[r2SCAN+rVV10] DyAgSe2 (space group I41md): ΔHf = -1.40 eV per atom
[r2SCAN meta-GGA] rhombohedral LaSn6Ru3IrTe6 (space group #148): ΔHf = -0.50 eV per atom
[r2SCAN meta-GGA] cubic CaNiGa3 (space group #221): ΔHf = -0.33 eV per atom
[r2SCAN meta-GGA] cubic Ba3AgBi4O12 (space group #204): ΔHf = -1.63 eV per atom
[r2SCAN meta-GGA] rhombohedral PO2 (space group #160): ΔHf = -1.90 eV per atom
[r2SCAN meta-GGA] tetragonal Nb2Mo (space group #139): ΔHf = -0.10 eV per atom
[HSE06 hybrid DFT] double perovskite Ba2InSbO6: ΔHf = -2.20 eV per atom
[r2SCAN meta-GGA] HfTa3B8 (space group P6/mmm): ΔHf = -0.78 eV per atom
[r2SCAN meta-GGA] triclinic SrLaSn2SiP3S12 (space group #1): ΔHf = -0.95 eV per atom
[r2SCAN meta-GGA] hexagonal YInO3 (space group #185): ΔHf = -2.86 eV per atom
[HSE06 hybrid DFT] orthorhombic AuGaTe2 (space group #72): ΔHf = -0.34 eV per atom
[r2SCAN+rVV10] trigonal Hg2AsO3 (space group #162): ΔHf = -0.81 eV per atom
[r2SCAN meta-GGA] tetragonal MgZnGe (space group #129): ΔHf = -0.12 eV per atom
[GGA-PBEsol] tetragonal Sn4As3Se (space group #139): ΔHf = -0.16 eV per atom
[r2SCAN meta-GGA] orthorhombic TiMo3N4 (space group #42): ΔHf = -0.86 eV per atom
[r2SCAN meta-GGA] HfTi3B4C2 (space group R3m): ΔHf = -1.03 eV per atom
[GGA-PBEsol] rhombohedral Ba4ScSnSb2O12 (space group #166): ΔHf = -2.47 eV per atom
[r2SCAN meta-GGA] cubic LiCd3 (space group #221): ΔHf = -0.15 eV per atom
[r2SCAN meta-GGA] tetragonal Ag2MgSiSe4 (space group #82): ΔHf = -0.62 eV per atom
[r2SCAN+rVV10] InAlTe5 (space group Cmc21): ΔHf = -0.34 eV per atom
[r2SCAN+U] orthorhombic K2FeGeO4 (space group #20): ΔHf = -1.86 eV per atom
[r2SCAN+U] monoclinic ZrV3O8 (space group #7): ΔHf = -2.80 eV per atom
[HSE06 hybrid DFT] tetragonal SiSe2 (space group #82): ΔHf = -0.52 eV per atom [experimental value: SiSe2 (Ibam): formation enthalpy = -180 kJ/mol (298 K, thermochemical tables)]
[r2SCAN meta-GGA] tetragonal W4Fe5B6 (space group #127): ΔHf = -0.33 eV per atom